Computed values

## ZrN [P63/mmc, no. 194], neutral oxygen interstitial (O_i), 36-site supercell, μ_Zr at the Zr-rich limit
DFT (LDA) results
remark: doubtful: it includes the strain energy of another functional's geometry
formation energy: -1.72 eV

## SnGeSi [P3m1, no. 156], neutral germanium vacancy defect (VGe) (next to 3 Ge and 1 Si), 36 atoms/cell
PBE+D3(BJ) results
remark: doubtful
net spin moment of the cell: 0.384 μB
largest spin moment on one atom: 0.075 μB

## TiMoN2 [P-3m1, no. 164], tin at the titanium position (SnTi), site fraction 1/9
DFT-PBEsol results
density of states within about 0.4 eV of the Fermi level: 0.357 states/eV per atom

## ordered Si2.5Ge0.5C2 [Cm, no. 8]
LAK results
density of states within about 0.4 eV of the Fermi level: 0.076 states/eV per atom

## MgSn2GeO4 [Pm, no. 6]
DFT (r2SCAN) results
remark: doubtful: it includes the strain energy of another functional's geometry
formation energy: -1.59 eV per atom

## WPtNi [Imm2, no. 44]
DFT-PBEsol results
calculated band gap: 0.00 eV

## ordered ZnS0.2Se0.8 [I-4m2, no. 119]
DFT-PBEsol results
calculated band gap: 1.34 eV
experiment: ZnS0.2Se0.8 (P63mc): band gap 2.84 eV (nanostructure, UV-vis absorption edge)

## Cd2SSe [P-4m2], Sb substituting for Se, 1 in 8
DFT (r2SCAN) results
substitution energy: 2.68 eV

## (11-20) AuCuSn2 surface [P-3m1, no. 164], d_slab = 4.2 Å
PBEsol+D3 results
density of states within about 0.2 eV of the Fermi level: 0.467 states/eV per atom

## Sc2Al [P63/mmc, no. 194], silicon at the aluminum position (SiAl), site fraction 1/12
DFT-PBEsol results
density of states within about 0.4 eV of the Fermi level: 1.129 states/eV per atom

## Hf2TaNbC4 [C2/m], (010) surface, 4.8 Å film
PET-OMat-S (machine-learned potential) results
surface energy: 3.33 J/m²

## (010) Zn5SSe3Te surface [Imm2, no. 44], d_slab = 6.0 Å
DFT-PBEsol results
surface energy: 0.43 J/m²

## (100) Ta5Nb surface [P2/m, no. 10], d_slab = 11.3 Å
DFT-PBEsol results
mean distance to the nearest neighbour: 2.707 Å
distance between the film's outermost nuclei: 9.683 Å
shortest distance between two atoms: 2.574 Å

## W7Ta [P-4m2, no. 115]
DFT-PBEsol results
volume: 16.1 Å³ per atom

## ordered Si0.5Ge0.25Sn0.25 [P3m1, no. 156]
DFT-PBEsol results
lattice constant a: 4.045 Å
lattice constant c: 6.744 Å

## Mn2TiSnO6 [R3], Bi substituting for Ti, 1 in 4
DFT (r2SCAN) results
remark: doubtful: it includes the strain energy of another functional's geometry
substitution energy: 7.26 eV

## In2NSb [R3m], (11-20) surface, 3.9 Å film
PET-OMAD-S (machine-learned potential) results
surface energy: 0.21 J/m²

## (010) orthorhombic NiGe surface [Pnma, no. 62], d_slab = 7.0 Å
LDA (VWN) results
remark: doubtful: it includes the strain energy of another functional's geometry
surface energy: 1.79 J/m²

## (11-20) Al3BAs4 surface [R3m, no. 160], d_slab = 3.8 Å
DFT (LDA) results
surface energy: 0.62 J/m²

## LiFeAs [P4/nmm], (100) surface, 7.5 Å film
DFT-PBE results
remark: doubtful
work function: 4.18 eV

## ScAl3C3 [P63/mmc], Si substituting for Al (4-fold site), 1 in 18
LAK results
calculated widest gap near the Fermi level: 0.468 eV
calculated gap between filled and empty levels: 0.000 eV

## rock-salt LiBr
hybrid DFT (HSE06) results
calculated widest gap near the Fermi level: 6.168 eV
calculated gap between filled and empty levels: 6.168 eV
experiment: band gap 7.95 eV (NaCl structure)

## InTe [R3m, no. 160], 2D sheet, layer count 2
PBE+D3 results
calculated band gap: 0.98 eV
experiment: InTe (P63/mmc): band gap 1.8 eV (film, 2 layers, scanning tunnelling spectroscopy)

## Ni2Cu3 [Immm, no. 71]
PET-OMat-S (machine-learned potential) results
lowest optical phonon at the zone centre (negative if imaginary): 107.8 cm⁻¹